DFT results

| Formula | Space group | Case | Functional | Remark | Result | observed |
|---|---|---|---|---|---|---|
| SnSSe | - | 2D slab, uniaxial ε = +2.4% along the shortest lattice translation | optB88-vdW | doubtful | electron affinity χ 6.13 eV | - |
| NiCu2Zn | P4/mmm | +3% uniaxial strain along [001], other dimensions held | GGA-PBEsol | - | near-Fermi-level density of states (DOS, window half-width ≈ 0.2 eV) 0.297 states/eV per atom; strain energy per atom 6.652 meV/atom; applied uniaxial stress (σ > 0 for tension) 6.308 GPa | - |
| MgZnO2 | Cm, No. 8 | - | GGA-PBEsol | - | atomic volume 11.8 Å³/atom | - |
| Co | Fm-3m, No. 225 | - | GGA-PBEsol | - | K_0 243 GPa | bulk modulus = 187 GPa (fcc) |
| PbCaSb4O12 | P-31m, No. 162 | - | GGA-PBEsol | - | conduction-band effective mass 0.39 m_0 | - |
| Ge3Si5 | P3m1, No. 156 | -3% equibiaxial strain in (0001) | GFN1-xTB (tight binding) | - | atomic volume 21.8 Å³/atom | - |
| Y3CF5 | P-62m, No. 189 | pressurized to 6 GPa | GLLB-SC | - | computed E_g 2.34 eV | - |
| monoclinic In2Ge2O7 | - | +3.6% equibiaxial strain in (010), other strain components zero | GGA-PBE | - | strain energy per atom 29.41 meV/atom; direction-averaged in-plane stress σ_ip (positive for tension) 9.358 GPa | - |
| Ga3SbAs2 | Imm2, No. 44 | - | PBE0@PBE | - | computed E_g 1.33 eV | - |
| ScAlN2 | Pna21, No. 33 | -2.25% equibiaxial strain in (100) | r²SCAN | - | hole effective mass m_h* harmonically averaged over directions 1.095 m_0; strain energy per atom 7.628 meV/atom; direction-averaged in-plane stress σ_ip (positive for tension) -4.418 GPa | - |
| rock-salt ScN | - | - | HSE06 | - | computed min. direct gap 2.018 eV | smallest direct gap = 2.1 eV (rock-salt) |
| SnGeO4 | Cc | - | r2SCAN+rVV10 | doubtful: it includes the strain energy of another functional's geometry | formation enthalpy -1.59 eV per atom | - |
| SrPbTiSnO6 | Pmm2, No. 25 | - | LDA | doubtful | conduction-band effective mass 1.57 m_0 | - |
| HfGeSi2O8 | C2/m, No. 12 | - | SevenNet-0 (machine-learned potential) | - | minimum optical phonon frequency ω_min at the Γ point (imaginary modes negative) 104.1 cm^-1 | - |
| HfZrSe4 | - | 2D slab, both in-plane lattice constants changed by +2% | GGA-PBEsol | - | electron affinity χ 5.12 eV | - |
| LaGaIn2O6 | R3, No. 146 | - | GGA-PBE | - | elastic constant C33 178.6 GPa; elastic constant C44 47.53 GPa; Voigt-Reuss-Hill Poisson ratio ν_VRH 0.327; isotropic aggregate V_P 5.471 km s⁻¹; speed of sound (shear waves, polycrystal) 2.772 km s⁻¹; elastic-constant Debye temperature T_D 392.2 K | - |
| VRuNb2O8 | Immm | +1% biaxial strain in the (001) plane | MACE-MPA-0 (machine-learned potential) | - | strain energy per atom 3.343 meV/atom; direction-averaged in-plane stress σ_ip (positive for tension) 4.572 GPa | - |
| Eu2Os12As7 | P-6 | - | PBE+U | - | a-axis lattice constant 9.825 Å; lattice constant c 4.115 Å | - |
| TiWSi4 | F222, No. 22 | -0.8% equibiaxial strain in (001) | GGA-PBEsol | - | a-axis lattice constant 4.616 Å; lattice parameter b 8.128 Å; lattice constant c 8.588 Å; calculated density 7.092 g cm⁻³; average nearest-neighbor distance 2.511 Å; d_min(Ti–first shell) 2.543 Å | - |
| WTa2 | P-3m1, No. 164 | - | GGA-PBE | - | atomic volume 17.5 Å³/atom | - |
| Fe3Ga3N4Cl4 | Imm2, No. 44 | +0.8% equibiaxial strain in (001) | MACE-MPA-0 (machine-learned potential) | - | atomic volume 15.3 Å³/atom | - |
| delta-NbN | - | - | GGA-PBE | - | near-Fermi-level density of states (DOS, window half-width ≈ 0.2 eV) 0.455 states/eV per atom; avg. Fermi velocity v_F 8.644 10⁵ m/s; Hill shear modulus 125.2 GPa; Hill Young's modulus E_H 330.5 GPa; elastic constant C11 640.0 GPa; elastic constant C12 139.3 GPa | shear modulus = 165 GPa (Voigt average of elastic constants measured by neutron scattering), Young's modulus = 400 GPa (sound velocity), C11 = 608 GPa (295 K, neutron scattering), C12 = 134 GPa (295 K, neutron scattering) |
| BaCrNiO4 | Pmmn, No. 59 | - | PBE+U | - | atomic volume 13.8 Å³/atom | - |
| Ruddlesden–Popper Sr3Ru2O7 | I4/mmm, No. 139 | - | MACE-MPA-0 (machine-learned potential) | - | atomic volume 13.5 Å³/atom | volume = 12.96 Å³/atom (diffraction) |
| YBi2 | Cmce, No. 64 | - | PW91 | - | computed E_g 0.00 eV | - |
| stishovite (SiO2) | - | - | GGA-PBE | - | computed min. direct gap 5.075 eV | optical gap = 8.75 eV (single crystal, 290 K, optical absorption threshold) |
| CdZn2O3 | I-4m2, No. 119 | - | GGA-PBE | - | formation enthalpy -1.27 eV per atom | - |
| BVO4 | I-4 | +0.8% uniaxial strain along [110] | GGA-PBEsol | - | hole effective mass m_h* harmonically averaged over directions 2.152 m_0; strain energy per atom -0.034 meV/atom; applied uniaxial stress (σ > 0 for tension) 0.335 GPa | - |
| TaNbS5 | P1, No. 1 | - | GGA-PBEsol | - | formation enthalpy -0.76 eV per atom | - |
| YScAl2N4 | Pmm2, No. 25 | -3% equibiaxial strain in (001) | GGA-PBE | - | computed E_g 0.62 eV | - |
| Ce2O2S | P-3m1, No. 164 | - | GGA-PBE | - | near-Fermi-level density of states (DOS, window half-width ≈ 0.2 eV) 1.809 states/eV per atom; spin polarisation of the electronic states near the Fermi level 97.86 %; highest spin magnetic moment among all atomic sites 0.881 μB | - |
| W4S7Se | P3m1, No. 156 | +1% equibiaxial strain in (0001) | GFN1-xTB (tight binding) | - | computed E_g 1.00 eV | - |